{"compound": "Y2MnPt4As3", "space_group": "P-4m2, no. 115", "system": "at the lattice parameters of Y2MnNi4As3", "method": "hybrid DFT (HSE06)", "electronic density of states near the Fermi level (within about 0.2 eV) [states/eV per atom]": 0.352, "degree of spin polarisation around E_F [%]": 7.67, "largest atomic spin magnetic moment [μB]": 3.790}
{"compound": "D022 Mn3Ga", "space_group": "I4/mmm", "system": "at 4 GPa", "method": "DFT (r2SCAN)", "electronic density of states near the Fermi level (within about 0.2 eV) [states/eV per atom]": 0.490, "avg. Fermi velocity v_F [10⁵ m/s]": 2.803, "degree of spin polarisation around E_F [%]": -34.25, "largest atomic spin magnetic moment [μB]": 3.069, "relative enthalpy ΔH vs. the P63/mmc polymorph [meV/atom]": 52.22, "experiment": "Mn3Ga (I4/mmm) at ambient pressure: ordered moment 2 μB (powder, for Mn, neutron diffraction)"}
{"compound": "Pt2Ni3Al5", "space_group": "P2/m, no. 10", "system": "uniaxially strained by +2.4% along [001]", "method": "mBEEF", "electronic density of states near the Fermi level (within about 0.2 eV) [states/eV per atom]": 0.343}
{"compound": "CrFe3", "space_group": "Pmmn, no. 59", "method": "vdW-DF-cx", "electronic density of states near the Fermi level (within about 0.2 eV) [states/eV per atom]": 1.296}
{"compound": "ordered Mg0.5Zn0.5HfPt2", "space_group": "R-3m, no. 166", "system": "uniaxially strained by +1.2% along [0001]", "method": "rev-vdW-DF2", "electronic density of states near the Fermi level (within about 0.2 eV) [states/eV per atom]": 0.500}
{"compound": "platinum (Pt)", "space_group": "R-3m, no. 166", "method": "hybrid DFT (HSE06)", "electronic density of states near the Fermi level (within about 0.2 eV) [states/eV per atom]": 1.103, "avg. Fermi velocity v_F [10⁵ m/s]": 5.817}
{"compound": "Ru2PdSi2", "space_group": "P4/mbm, no. 127", "method": "rMS-RPBEl", "electronic density of states near the Fermi level (within about 0.2 eV) [states/eV per atom]": 0.578}
{"compound": "Rh3Ni", "space_group": "R-3m", "method": "DFT-PBEsol", "electronic density of states near the Fermi level (within about 0.2 eV) [states/eV per atom]": 1.522, "avg. Fermi velocity v_F [10⁵ m/s]": 3.755, "degree of spin polarisation around E_F [%]": -13.34, "largest atomic spin magnetic moment [μB]": 0.455}
{"compound": "CrFe2Ni5", "space_group": "I4/mmm, no. 139", "method": "SCAN+rVV10", "electronic density of states near the Fermi level (within about 0.2 eV) [states/eV per atom]": 0.855, "degree of spin polarisation around E_F [%]": -0.55, "largest atomic spin magnetic moment [μB]": 2.864}
{"compound": "MoB-type tungsten monoboride", "method": "optB88-vdW", "electronic density of states near the Fermi level (within about 0.2 eV) [states/eV per atom]": 0.295}
{"compound": "Y2Ni3MnGe4", "space_group": "P-4m2, no. 115", "system": "under biaxial strain of -2.4% in the (001) plane", "method": "v2-sregTM", "electronic density of states near the Fermi level (within about 0.2 eV) [states/eV per atom]": 0.541, "largest atomic spin magnetic moment [μB]": 3.117}
{"compound": "AgIn", "space_group": "Pm-3m, no. 221", "method": "DFT-PBEsol", "electronic density of states near the Fermi level (within about 0.2 eV) [states/eV per atom]": 0.392, "avg. Fermi velocity v_F [10⁵ m/s]": 11.75}
{"compound": "germanium monoselenide (GeSe)", "space_group": "Pm-3m, no. 221", "method": "WC", "electronic density of states near the Fermi level (within about 0.2 eV) [states/eV per atom]": 0.579, "avg. Fermi velocity v_F [10⁵ m/s]": 8.064}
{"compound": "CuAlOSe", "space_group": "P4/nmm, no. 129", "method": "OFR2", "electronic density of states near the Fermi level (within about 0.2 eV) [states/eV per atom]": 0.238}
{"compound": "KLiAuAs", "space_group": "R3m", "method": "DFT (r2SCAN)", "electronic density of states near the Fermi level (within about 0.2 eV) [states/eV per atom]": 0.041}
{"compound": "AlB4N3As2", "space_group": "R3m, no. 160", "method": "DFT (LDA)", "electronic density of states near the Fermi level (within about 0.2 eV) [states/eV per atom]": 0.074}
{"compound": "1T-niobium diselenide", "system": "+2.4% strain along the [11-20] axis, no transverse cell relaxation", "method": "GFN1-xTB (tight binding)", "electronic density of states near the Fermi level (within about 0.2 eV) [states/eV per atom]": 1.253, "avg. Fermi velocity v_F [10⁵ m/s]": 1.920, "E_strain [meV/atom]": 3.408, "σ_uniaxial (tensile > 0) [GPa]": 2.256}
{"compound": "Zr2GeC MAX phase", "space_group": "P63/mmc", "system": "+0.75% biaxial strain in the (0001) plane", "method": "WC", "electronic density of states near the Fermi level (within about 0.2 eV) [states/eV per atom]": 0.377}
{"compound": "Ta2MoS4Se2", "space_group": "P-6m2, no. 187", "system": "under biaxial strain of +3% in the (0001) plane", "method": "hybrid DFT (HSE06)", "electronic density of states near the Fermi level (within about 0.2 eV) [states/eV per atom]": 0.415}
{"compound": "SrAgAs", "space_group": "P-6m2", "method": "hybrid DFT (HSE06)", "electronic density of states near the Fermi level (within about 0.2 eV) [states/eV per atom]": 0.052, "G_VRH [GPa]": 29.38, "modulus of elasticity (Hill average) [GPa]": 74.21, "elastic modulus C11 [GPa]": 122.0, "elastic modulus C12 [GPa]": 50.16, "elastic modulus C13 [GPa]": 14.57}
{"compound": "ScNi4Cu", "space_group": "F-43m, no. 216", "method": "M06-SX", "electronic density of states near the Fermi level (within about 0.2 eV) [states/eV per atom]": 0.287}
{"compound": "Sr2Cu2GaGe3", "space_group": "Amm2, no. 38", "method": "hybrid DFT (HSE06)", "electronic density of states near the Fermi level (within about 0.2 eV) [states/eV per atom]": 0.340}
{"compound": "Zr6Ge2N", "space_group": "P-31m, no. 162", "system": "under biaxial strain of -1% in the (11-20) plane", "method": "r2SCAN+SOC", "electronic density of states near the Fermi level (within about 0.2 eV) [states/eV per atom]": 0.679}
{"compound": "Ti2N2Te", "space_group": "P-3m1, no. 164", "method": "r2SCAN+D3(BJ)", "electronic density of states near the Fermi level (within about 0.2 eV) [states/eV per atom]": 0.276}
{"compound": "SmAlH6", "space_group": "R-3m, no. 166", "method": "DFT-PBEsol", "electronic density of states near the Fermi level (within about 0.2 eV) [states/eV per atom]": 0.625, "degree of spin polarisation around E_F [%]": 100, "largest atomic spin magnetic moment [μB]": 5.115}
{"compound": "Fe3Zn", "space_group": "Immm, no. 71", "method": "PBEsol+SOC", "electronic density of states near the Fermi level (within about 0.2 eV) [states/eV per atom]": 0.761, "largest atomic spin magnetic moment [μB]": 2.239, "largest magnitude of the atomic orbital moment μ_L [μB]": 0.054, "ΔE relative to Fm-3m [meV/atom]": -20.04}
{"compound": "Pd2NiIn", "space_group": "P4/mmm", "method": "WC", "electronic density of states near the Fermi level (within about 0.2 eV) [states/eV per atom]": 0.974, "avg. Fermi velocity v_F [10⁵ m/s]": 2.703, "degree of spin polarisation around E_F [%]": -36.77, "largest atomic spin magnetic moment [μB]": 0.360, "G_VRH [GPa]": 59.20, "modulus of elasticity (Hill average) [GPa]": 159.3}
{"compound": "MoMn2AlB4", "space_group": "Pmmm, no. 47", "method": "DFT-PBEsol", "electronic density of states near the Fermi level (within about 0.2 eV) [states/eV per atom]": 0.485, "degree of spin polarisation around E_F [%]": 22.04, "G_VRH [GPa]": 158.6, "modulus of elasticity (Hill average) [GPa]": 387.9, "largest atomic spin magnetic moment [μB]": 1.099, "polycrystalline Poisson's ratio ν (Hill average)": 0.223}
{"compound": "silver indium telluride (AgInTe2)", "space_group": "P3m1, no. 156", "system": "ε_biax = +1.6% in the (0001) plane, all other strains zero", "method": "DFT (r2SCAN)", "electronic density of states near the Fermi level (within about 0.2 eV) [states/eV per atom]": 0.134}
{"compound": "ordered Mg0.25Cd0.25Zn0.5Te", "space_group": "I-4m2, no. 119", "method": "DFT-PBEsol", "electronic density of states near the Fermi level (within about 0.2 eV) [states/eV per atom]": 0.457}
{"compound": "MgY2Ni4Si3", "space_group": "P-4m2, no. 115", "system": "ε_biax = +1.5% in the (110) plane, all other strains zero", "method": "HSE12", "electronic density of states near the Fermi level (within about 0.2 eV) [states/eV per atom]": 0.332}
{"compound": "SrLuFe2O5", "space_group": "P4/mmm", "method": "DFT (r2SCAN)", "electronic density of states near the Fermi level (within about 0.2 eV) [states/eV per atom]": 0.226, "degree of spin polarisation around E_F [%]": -59.50, "largest atomic spin magnetic moment [μB]": 3.635}